First-principles data

crystal; space group; system; theory; remark; result; lab value
CrTaTe₄; P2/m; under uniaxial strain of +2% in the [010] direction; r2SCAN meta-GGA; -; "mean density of states in a window of roughly ±0.2 eV centred on EF 0.285 states/eV per atom; spin polarisation of the electronic states near the Fermi level -2.99 %; maximum site-projected spin moment 3.108 μB"; -
Co2PdPt; P21/m; on the lattice of Co2PdNi; r2SCAN meta-GGA; -; total magnetic moment per atom 1.11 μB per atom; -
Bi₂Se₄Sn; Cccm; -; DFT (PBEsol); -; volume per atom 28.5 Å³ per atom; -
CrCuFeGa; P4mm; P = 16 GPa; DFT-LDA; -; total magnetic moment per atom 0.00 μB per atom; -
GePt; P6₃/mmc; -; DFT-LDA; -; "mean density of states in a window of roughly ±0.2 eV centred on EF 0.427 states/eV per atom; ⟨vF⟩ 7.958 10⁵ m/s; E − E(Pnma) 50.01 meV/atom"; -
GePt₆Si₂; P6̄; -; MS2; doubtful: it includes the strain energy of another functional's geometry; E_form -0.51 eV atom⁻¹; -
ordered In₀.₅Al₀.₅P₀.₅Sb₀.₅; P4̄m2; -; DFT (PBEsol); without LO-TO splitting; ω_max(Γ) 371 cm-1; -
SnCuSi2O6; C2/c; -; SCAN; -; total magnetic moment per atom 0.10 μB per atom; -
B₂CoFeNi₂; Fmm2; -; DFT (PBEsol); -; volume per atom 8.5 Å³ per atom; -
VWN2; P-6m2; -; r2SCAN meta-GGA; -; "unit-cell edge length a 2.804 Å; lattice parameter c 16.63 Å; mass density 11.56 g/cm3; average nearest-neighbor distance 2.117 Å"; -
ordered Ba₀.₅Sr₀.₅TiO₃; Fm3̄m; -; WC; -; calculated direct band gap 1.779 eV; Ba0.5Sr0.5TiO3 (alloy, Pm-3m): smallest direct gap = 3.96 eV (film, optical transmittance)
MoSTaTe₃; P3m1; -; DFT-LDA; -; mean density of states in a window of roughly ±0.2 eV centred on EF 0.600 states/eV per atom; -
NbO₈V₃; Pmmm; -; DFT (PBEsol); -; total magnetic moment per atom 0.31 μB per atom; -
Cd₃MgO₆Zn₂; P31m; -; PBE0@PBE; -; calculated Eg 2.47 eV; -
CoNiRu₂; R3̄m; -; MACE-MPA-0 (machine-learned potential); -; softest optical mode frequency at q = 0 (negative if unstable) 89.76 cm-1; -
ordered BiIn₀.₅Ga₀.₅O₃; P6̄m2; P = 6 GPa; SCAN; -; electron effective mass m* 0.38 m₀; -